cubic perovskite PbTiO3, started as Pm-3m by rVV10 -> V/N 12.6 Å³/atom [experimental value: PbTiO3 (P4mm): volume = 12.62 Å³/atom (298 K, diffraction)]
SnPtS2Se2 (Pm, no. 6), at 2 GPa by PBE+D3(BJ) -> V/N 20.3 Å³/atom
Ba2RuTaO6 (P4/mmm, no. 123) by PBEsol -> V/N 13.1 Å³/atom
AlGaAs2 (P-4m2, no. 115), -0.8% biaxial strain in the (001) plane by GFN1-xTB (tight binding) -> V/N 22.7 Å³/atom
AgIn (P-3m1, no. 164) by PET-OMat-S (machine-learned potential) -> V/N 21.8 Å³/atom
zinc-blende GaP by PBE -> V/N 20.9 Å³/atom [experimental value: volume = 20.24 Å³/atom (diffraction)]
CsGeI2Br (Pmmm, no. 47), +1% biaxial strain in the (001) plane by PET-OMAD-S (machine-learned potential) -> V/N 37.8 Å³/atom
Lu2CrMn3 (Cmcm, no. 63) by PBE -> V/N 16.1 Å³/atom